crystal, symmetry, case, method, remark, result, experiment
CsCu3S2, "P-3m1, #164", -, r²SCAN, doubtful: two programs disagree under PBEsol, lattice constant c 6.695 Å, -
Cd3S4Zn, "P6_3mc, #186", -, PET-OMat-S (machine-learned potential), -, energy of mixing from CdS and ZnS in the P63mc structure 7.710 meV/atom, -
NbSi2Zr2, "P4/mbm, #127", -, GGA-PBEsol, -, volume 17.3 Å³/atom, -
CuSTeY, "Cm, #8", -, r²SCAN, -, hole mass (harmonic mean over directions) 0.338 m_e; shear modulus (Hill average) 30.78 GPa; Young's modulus (Hill average) 79.66 GPa; highest zone-centre vibration of the computed cell 289.1 cm⁻¹; energy of mixing from YCuS2 and YCuTe2 in the P3m1 structure 39.94 meV/atom; Poisson's ratio (Hill average) 0.294, -
Sn5SSe2Te2, I4mm, -, CAM-B3LYP+SOC, -, volume 31.5 Å³/atom, -
AlGaLi2O4, "I-4, #82", -, r²SCAN, -, volume 10.4 Å³/atom, -
CeZrPd2Sb2, C2/m, +3% uniaxial strain along [11-20], GGA-PBEsol, -, lattice constant a 7.808 Å; lattice constant b 4.692 Å; lattice constant c 6.977 Å; density 8.938 g/cm³; mean distance to the nearest neighbour 2.793 Å; shortest distance from Pd to its first shell of neighbours 2.674 Å, -
BN, "F-43m, #216", -1% uniaxial strain along [111], non-SCC DFTB (tight binding), -, volume 6.3 Å³/atom, unstrained BN (F-43m): volume = 5.91 Å³/atom (diffraction)
CGe5, "P2_1, #4", +3% uniaxial strain along [010], r²SCAN, -, volume 17.3 Å³/atom, -
Cu3PSe4, "P-43m, #215", -, r²SCAN, -, lowest optical phonon at the zone centre (negative if imaginary) 59.15 cm⁻¹; mean lattice thermal conductivity at 300 K 3.557 W/(m K); mean lattice thermal conductivity at 300 K with a single isotope of each element 3.589 W/(m K), -
AuMgRbTe2, "Cmme, #67", -, GGA-PBEsol, without LO-TO splitting, highest zone-center phonon frequency 282 cm-1, -
GeInTi6, "P-6m2, #187", -, MACE-MPA-0 (machine-learned potential), -, volume 17.1 Å³/atom, -